Calculations on rutile GeO2 (+1% biaxial strain in the (001) plane) with DFT (PBE) yield a V/N of 9.9 Å³/atom. In experiments on unstrained GeO2 (P42/mnm), the volume is 9.22 Å³/atom (diffraction).